Calculated properties

Task: estimate the DFT-LDA result for MoSnMn2O7 [Cm, no. 8] (-2% biaxial strain in the (001) plane) (remark: doubtful: the gap is so narrow that the bands may be inverted).
Answer: hole mass (harmonic mean over directions) 1.656 m_e

Q: What does PET-OMat-S (machine-learned potential) give for RuPdSi2 [P21]?
A: The lowest optical phonon at the zone centre (negative if imaginary) is 93.35 cm⁻¹.

Task: estimate the PET-MAD-S 1.6 (machine-learned potential) result for CuLi4AsF3 [P6/mmm, no. 191] (+1.2% shear strain between [0001] and [11-20]).
Answer: energy relative to the unstrained cell 0.041 meV/atom and shear stress 0.098 GPa

Task: estimate the PET-OMat-S (machine-learned potential) result for ordered Ge0.5Sn0.5S0.5Te0.5 [P4/mmm, no. 123].
Answer: shear modulus (Hill average) 24.69 GPa, Young's modulus (Hill average) 64.44 GPa, elastic constant C11 85.01 GPa, elastic constant C12 59.62 GPa, elastic constant C13 15.62 GPa and elastic constant C33 143.9 GPa

Task: estimate the DFT (PBE) result for La4InSnSi4 [P4/m] (at 1.5 GPa).
Answer: density of states within about 0.2 eV of the Fermi level 0.450 states/eV per atom

Task: estimate the DFT (PBEsol) result for ordered Cd0.25Hg0.75Se0.25Te0.75 [Pmm2, no. 25].
Answer: lowest optical phonon at the zone centre (negative if imaginary) 19.83 cm⁻¹

Q: What does DFT (PBE) give for Hf3NbO8 [I-42m] (remark: without LO-TO splitting)?
A: The top optical phonon is 682 cm⁻¹.

Task: estimate the DFT (PBEsol) result for Al2CuCo [P4/mmm, no. 123].
Answer: density of states within about 0.2 eV of the Fermi level 0.484 states/eV per atom, mean Fermi velocity 4.419 10⁵ m/s, Drude plasma energy (along c) 6.051 eV, resistivity times mean free path, ρλ (mean over directions) 10.70 10⁻¹⁶ Ω m², resistivity times mean free path, ρλ (in the basal plane) 13.34 10⁻¹⁶ Ω m² and resistivity times mean free path, ρλ (along c) 7.661 10⁻¹⁶ Ω m²

Task: estimate the DFT-LDA result for Zn2SSe [P3m1] (+0.75% biaxial strain in the (0001) plane).
Answer: strain normal to the (0001) plane -0.464 %

Task: estimate the DFT (PBEsol) result for Au8O3S [P-42m, no. 111] (-0.8% biaxial strain in the (001) plane).
Answer: calculated band gap 0.36 eV

Q: What does DFT (PBEsol) give for MoZrCN [R3m, no. 160] (remark: doubtful: it includes the strain energy of another functional's geometry)?
A: The energy of formation is -0.97 eV per atom.

Task: estimate the MACE-MPA-0 (machine-learned potential) result for TaScBa2O6 [Amm2, no. 38].
Answer: energy of formation -3.28 eV per atom

Task: estimate the RPBE result for HfZrTiN3 [P3m1].
Answer: energy of formation -1.54 eV per atom

Task: estimate the DFT (PBE) result for ScLaMgO4 [I4mm, no. 107].
Answer: mean electron mass 0.61 electron masses

Task: estimate the GFN1-xTB (tight binding) result for MnP-type NiSi [Pnma] (-1% uniaxial strain along [010]) (remark: doubtful: it relaxed to a cell whose proportions differ from the given one's by over 8%).
Answer: volume 13.9 Å³ per atom
Measurements on unstrained NiSi (Pnma) find a volume of 12.10 Å³/atom (diffraction).

Q: What does rev-vdW-DF2 give for CuSnO2 [P4mm] (-3.6% biaxial strain in the (001) plane, other dimensions held)?
A: The calculated band gap is 0.00 eV.

Q: What does vdW-DF-C09 give for Ag2CO3 [P21/m] (+1.5% biaxial strain in the (100) plane)?
A: The energy relative to the unstrained cell is 2.157 meV/atom and the mean in-plane stress, positive in tension is 1.964 GPa.

Q: What does DFT (PBE) give for rock-salt ScN [Fm-3m] (-1.5% biaxial strain in the (001) plane)?
A: The energy relative to the unstrained cell is 7.439 meV/atom and the mean in-plane stress, positive in tension is -7.123 GPa.

Q: What does Tersoff (force field) give for ordered Ge0.1Si0.9 [R3m, no. 160] (-0.75% biaxial strain in the (0001) plane)?
A: The energy relative to the unstrained cell is 1.520 meV/atom and the mean in-plane stress, positive in tension is -1.614 GPa.

Task: estimate the DFT (PBEsol) result for a 2D sheet of SnZrS2Se2 (-1% uniaxial strain along a shortest lattice vector).
Answer: energy relative to the unstrained cell 0.925 meV/atom and uniaxial stress, positive in tension -0.720 N/m

Task: estimate the DFT (PBE) result for K5NBr2 [P4/mmm, no. 123] (remark: doubtful).
Answer: density of states within about 0.2 eV of the Fermi level 0.196 states/eV per atom

Q: What does DFT (PBEsol) give for SnGeSSe [R3m] (remark: without LO-TO splitting)?
A: The top optical phonon is 205 cm⁻¹.

Task: estimate the DFT (PBE) result for MnCdPI [P3m1].
Answer: volume 23.7 Å³ per atom

Q: What does DFT (PBEsol) give for MoTa2HfC4 [R3m, no. 160] (-3% uniaxial strain along [1-100])?
A: The volume is 10.9 Å³ per atom.